## CaMg$_{2}$Rh(010) surface (space group Pnma, orthorhombic), t$_{film}$ = 7.8 Å
DFT-PBEsol results
surface energy σ: 0.91 J m⁻²

## LaRh2Si2N (space group I4/mmm), (100) surface, 4.0 Å film
WC results
remark: doubtful
WF: 3.91 eV

## RuCo$_{5}$Al$_{6}$(010) surface (space group Cmmm, orthorhombic), t$_{film}$ = 18.1 Å
DFT (r2SCAN) results
surface energy σ: 2.62 J m⁻²

## Ba3Fe3Si2NbO14 (space group P321)
DFT (r2SCAN) results
remark: not the ground state
unit cell dimension a: 8.579 angstrom
c lattice constant: 5.239 angstrom
measured: a = 8.523, c = 5.235 Å (langasite, 300 K, x-ray powder diffraction)

## V$_{4}$Cr$_{3}$(010) surface (space group Cm, monoclinic), t$_{film}$ = 5.8 Å
MS-PBEl results
near-Fermi-level density of states (DOS, window half-width ≈ 0.2 eV): 1.370 states/eV per atom

## VCo3Ga2 (space group P4/mmm), (110) surface, 11.4 Å film
DFT-PBEsol results
surface energy σ: 2.12 J m⁻²

## HgZn$_{5}$S$_{4}$Te$_{2}$ (space group R3, rhombohedral), P atom occupying a S lattice site (site 1 of 2), on 1 of 8 sublattice sites
DFT (r2SCAN) results
unit cell dimension a: 6.971 angstrom
c lattice constant: 20.08 angstrom
mean distance between the dopant and its 4 nearest neighbours: 2.347 angstrom
ΔV$_{atom}$/V$_{atom}$: 0.097 %

## Ba$_{3}$NiO$_{4}$ (space group R-3c, rhombohedral)
DFT-PBEsol results
cell volume per atom: 17.8 A^3/atom

## Lu2ZrO5 (space group Cmcm), (010) surface, 10.9 Å film
hybrid DFT (HSE06) results
theoretical lowest direct band-gap energy E$_{dir}$: 4.402 eV

## Cd3Zn4O7 (space group Cm), Fe substituting for Zn (site 1 of 4), 1 in 12
DFT-PBEsol results
remark: doubtful: the moment doesn't fit the electron count, so bands are partly filled on this k-mesh
theoretical HOMO-LUMO gap: 0.000 eV

## Heusler Co$_{2}$MnGa(110) surface (space group Fm-3m, cubic), t$_{film}$ = 8.0 Å
vdW-DF-cx results
remark: doubtful: it includes the strain energy of another functional's geometry
surface energy σ: 2.74 J m⁻²

## Rh3Pt7, (100) film, about 14 Å thick ({110} on the underlying cubic axes), with Ru for the outermost Pt
DFT-PBEsol results
WF: 4.55 eV

## Hf$_{4}$SnC$_{2}$Se (space group P-6m2, hexagonal), Br atom occupying a Se lattice site, on 1 of 4 sublattice sites
HSE12s results
near-Fermi-level density of states (DOS, window half-width ≈ 0.4 eV): 0.256 states/eV per atom

## HfPtCuIn (space group F-43m, cubic), neutral interstitial B, 32-site supercell
DFT-PBEsol results
near-Fermi-level density of states (DOS, window half-width ≈ 0.4 eV): 0.365 states/eV per atom

## SrGaAlS4 (space group P4/nbm), Hg substituting for Al, 1 in 4
r2SCAN+rVV10 results
substitution energy: 4.70 eV

## La6PtZn5 (space group Cmmm), (100) surface, 7.8 Å film
DFT-PBEsol results
surface energy σ: 0.90 J m⁻²

## W$_{3}$SiO$_{8}$ (space group Immm, orthorhombic)
DFT (r2SCAN) results
ΔE$_{f}$: -2.18 eV/atom

## InAlTe$_{3}$ (space group P2$_{1}$/c, monoclinic)
DFT (r2SCAN) results
ΔE$_{f}$: -0.47 eV/atom

## CaGe$_{2}$ (space group P-3m1, trigonal), Sr atom occupying a Ca lattice site (7-fold site), on 1 of 12 sublattice sites
hybrid DFT (HSE06) results
near-Fermi-level density of states (DOS, window half-width ≈ 0.4 eV): 0.169 states/eV per atom

## ScCoC$_{2}$ (space group P4/nmm, tetragonal)
HISS results
near-Fermi-level density of states (DOS, window half-width ≈ 0.4 eV): 0.107 states/eV per atom

## Hf$_{2}$ZrTaS$_{8}$ (space group C2/m, monoclinic), 2D sheet, 2 layers thick
r2SCAN+D3(BJ) results
average nearest-neighbor distance ⟨d$_{NN}$⟩: 2.499 angstrom
separation of the outermost nuclei along the surface normal: 8.852 angstrom
average layer spacing d$_{avg}$: 5.894 angstrom

## VW$_{2}$Si$_{6}$(010) surface (space group Immm, orthorhombic), t$_{film}$ = 3.9 Å
DFT-PBEsol results
surface energy σ: 2.57 J m⁻²

## Pd13Al9 (space group P-3m1), Pt substituting for Pd (site 1 of 4), 1 in 26
DFT (r2SCAN) results
substitution energy: -0.10 eV

## NiSnSb$_{2}$(11-20) surface (space group P3m1, trigonal), t$_{film}$ = 4.1 Å
DFT-PBEsol results
WF: 4.60 eV